Computed values

| formula | symmetry | system | functional | volume [Å^3/atom] | experiment |
|---|---|---|---|---|---|
| YPt2Si2 | No. 139 | - | PET-OMat-S (machine-learned potential) | 17.3 | - |
| Cd6S3Se2Te | No. 156 | -1.5% equibiaxial strain in (0001) | PBE | 28.2 | - |
| Ba2AuGaO4 | No. 123 | - | PBE | 17.3 | - |
| Ru3Pt | No. 25 | +1.6% [010] uniaxial strain | PBEsol | 13.8 | - |
| RuPt2NiSi2 | No. 166 | at 10 GPa | PET-OMat-S (machine-learned potential) | 13.1 | - |
| zincblende hafnium(IV) carbide | No. 216 | - | LAK | 16.2 | - |
| MnFeCo2Pt2Ni2 | P4/mmm | +2.4% biaxial strain in the (001) plane | PBE | 12.8 | - |
| zirconium(IV) fluoride | No. 68 | - | optB88-vdW | 12.1 | ZrF4 (P42/m): volume 12.04 Å³/atom (293 K, diffraction) |
| Fe2Ni5 | No. 166 | +0.75% equibiaxial strain in (11-20) | EAM (force field) | 11.0 | - |
| ScInO3 | R32 | +0.8% uniaxial strain along [11-20] | PET-OMAD-S (machine-learned potential) | 12.2 | - |
| TiCrSb2 | P-3m1 | - | PBEsol | 20.3 | - |
| spinel Y2CdS4 | Fd-3m | - | PET-OMat-S (machine-learned potential) | 25.7 | - |
| Co3NiSi8 | No. 221 | - | vdW-DF-C09 | 12.8 | - |
| Ta4Ti3C7 | No. 8 | - | SevenNet-0 (machine-learned potential) | 10.8 | - |
| yttrium orthotantalate | No. 115 | - | PBE | 11.6 | YTaO4 (P2/c): volume 12.21 Å³/atom (diffraction) |
| Y4Ni9Ga5 | No. 166 | - | PBE | 15.3 | - |